Computed values

Task: estimate the SG4 result for the P(N) defect (4-fold site) in SrHf2N3 (C2/m, #12) (sublattice concentration 1/15) (remark: doubtful: it includes the strain energy of another functional's geometry).
Answer: energy of substitution 2.78 eV

Task: estimate the PBEsol result for Sr2FeNbO6 (P2_1/c, #14) (remark: not the ground state).
Answer: Debye characteristic temperature from elastic data 462.8 K

Task: estimate the rVV10 result for ZrIBr (Cm).
Answer: mean atomic volume 30.2 Å³/atom

Q: What does MEAM (force field) give for the (100) face of Pd5Ni7 (C2/m, #12) (film 5.8 angstroms in thickness)?
A: The γ_surf is 1.61 J/m^2.

Q: What does HSE06 give for Cd3SSeTe (Cc)?
A: The electron band mass is 0.12 m_e.

Q: What does BEEF-vdW give for the Zn(Ni) defect (site 4 of 4) in RhCoNi4Al6 (Pmm2, #25) (sublattice concentration 1/8)?
A: The electronic DOS in a window of about ±0.4 eV centered on the Fermi energy is 0.437 states/eV per atom, the spin polarization near E_F is -3.32 %, the total magnetic moment per cell is 1.339 μB and the highest spin magnetic moment among all atomic sites is 0.581 μB.

Q: What does HSE06 give for a (110) film of MnCo2Al (about 10 Å thick) (remark: doubtful: the cells may be in different spin or electronic states, so their differences needn't come from the stated change)?
A: The electronic DOS in a window of about ±0.2 eV centered on the Fermi energy is 0.240 states/eV per atom, the spin polarization near E_F is 18.09 % and the highest spin magnetic moment among all atomic sites is 3.866 μB.

Q: What does HSE06 give for Al substituting for Ge in SrCo3Ge2 (P6/mmm) (1 in 12) (remark: doubtful: it includes the strain energy of another functional's geometry)?
A: The energy of substitution is 0.59 eV.

Task: estimate the MACE-MPA-0 (machine-learned potential) result for the Pt(Ni) defect (site 2 of 3) in WNi7 (P-6m2, #187) (sublattice concentration 1/21).
Answer: energy of substitution -0.24 eV

Q: What does PBEsol give for sinoite (Si2N2O)?
A: The median photon energy hν for optical transitions is 10.47 eV.

Q: What does HSE06+D3 give for a freestanding sheet of As2OS2 (P1, #1) (2-layer stack) (remark: doubtful)?
A: The directionally averaged hole effective mass (harmonic mean) is 1.801 m_e.

Task: estimate the r²SCAN+D3(BJ) result for Sb substituting for S (site 1 of 7) in Mo2V2S7Se (P1) (1 in 14).
Answer: unit cell dimension a 3.168 angstrom, unit cell dimension b 5.507 angstrom, lattice constant c 12.67 angstrom, average distance from the dopant site to its 3 nearest neighbors 2.809 angstrom and per-atom volume change ΔV/V_0 0.875 %

Task: estimate the PBEsol result for the Pt(Co) defect in Heusler MnCo2Sn (sublattice concentration 1/16) (remark: doubtful).
Answer: total magnetic moment per cell 41.06 μB

Q: What does HSE06 give for SrCaPt6Ga4 (P6/mmm, #191)?
A: The heat of formation is -1.02 eV atom⁻¹.

Q: What does LDA give for Al3Ga2N3As2 (C2, #5) (remark: doubtful: it includes the strain energy of another functional's geometry)?
A: The mixing energy relative to Ga5N3As2 and Al5N3As2 in the C2 structure is 40.36 meV atom⁻¹.

Q: What does r²SCAN give for the (11-20) face of Au2SnSb2 (R-3m, #166) (film 8.2 angstroms in thickness) (remark: doubtful)?
A: The electronic DOS in a window of about ±0.2 eV centered on the Fermi energy is 0.373 states/eV per atom.

Task: estimate the HISS result for the (100) face of PdF4 (Fdd2, #43) (film 11.5 angstroms in thickness).
Answer: calculated VBM–CBM gap 2.47 eV

Q: What does PBEsol give for the neutral V(Pb) defect (next to 6 S) in Pb4S3Se (R-3m, #166) (32-atom cell, μ_i = μ_i(pure element))?
A: The E_f is 2.28 eV.

Task: estimate the MS0 result for Ca2Au3Al4Si2 (Cmmm, #65).
Answer: electronic DOS in a window of about ±0.4 eV centered on the Fermi energy 0.303 states/eV per atom

Task: estimate the MGGAC result for the (100) face of Zr2Co2Sn (P4/mbm, #127) (film 3.5 angstroms in thickness).
Answer: work function Φ 3.55 eV

Q: What does PBEsol give for the Sb(Mo) defect in WMoS2Te2 (R3m, #160) (sublattice concentration 1/4) (remark: doubtful: it includes the strain energy of another functional's geometry)?
A: The energy of substitution is 3.86 eV.

Task: estimate the r²SCAN result for the (11-20) face of AlB3As4 (R3m, #160) (film 8.7 angstroms in thickness).
Answer: average distance from each atom to its closest neighbor 2.093 angstrom, film thickness t from the outermost nuclear positions 8.382 angstrom and minimum atomic pair distance r_min 2.000 angstrom

Q: What does BLYP give for the neutral In(i) defect in Mg3Rh3In (R-3m, #166) (28-atom host supercell)?
A: The electronic DOS in a window of about ±0.4 eV centered on the Fermi energy is 0.279 states/eV per atom.

Q: What does PET-OMat-S (machine-learned potential) give for Ti4FeNi (P4/mmm, #123)?
A: The heat of formation is -0.28 eV atom⁻¹.

Task: estimate the HSE06 result for Ag3InGa2Se6 (C2/m) (remark: doubtful: it includes the strain energy of another functional's geometry).
Answer: heat of formation -0.37 eV atom⁻¹

Q: What does PBEsol give for HZn2BO4 (P2_1, #4)?
A: The calculated maximum gap around the Fermi energy is 3.049 eV and the calculated gap between the highest occupied and lowest unoccupied levels is 3.049 eV.
In the lab, HZn2BO4 (P21) shows a band gap of 5.33 eV (powder, 295 K, diffuse reflectance).

Q: What does HISS give for the Cd(Li) defect in LiCu3TiTe4 (P-43m, #215) (sublattice concentration 1/4) (remark: doubtful)?
A: The calculated maximum gap around the Fermi energy is 0.765 eV.
In experiments on undoped LiCu3TiTe4 (P-43m), the band gap is 1.34 eV (powder, diffuse reflectance).

Q: What does MACE-MPA-0 (machine-learned potential) give for the (11-20) face of ilmenite-type ZnSnO3 (R-3, #148) (film 8.0 angstroms in thickness)?
A: The γ_surf is 1.03 J/m^2.

Q: What does r²SCAN+rVV10 give for PbFe2HfO6 (Amm2) (remark: not the ground state; doubtful: it relaxed to a cell whose proportions differ from the given one's by over 8%)?
A: The highest spin magnetic moment among all atomic sites is 3.836 μB.

Task: estimate the r²SCAN result for the (10-10) surface of La2Cu6P3 (P-62m) (18.5 Å film).
Answer: average distance from each atom to its closest neighbor 2.450 angstrom, film thickness t from the outermost nuclear positions 17.12 angstrom and minimum atomic pair distance r_min 2.264 angstrom

Task: estimate the PET-MAD-S 1.6 (machine-learned potential) result for Zn substituting for Ge (4-fold site) in La2AgCu4Ge3 (P-4m2) (1 in 12).
Answer: energy of substitution 0.64 eV

Task: estimate the HSE06 result for the neutral V(N) defect in Sc3ZnN (Imma, #74) (30-atom host supercell).
Answer: calculated gap between the highest occupied and lowest unoccupied levels 0.000 eV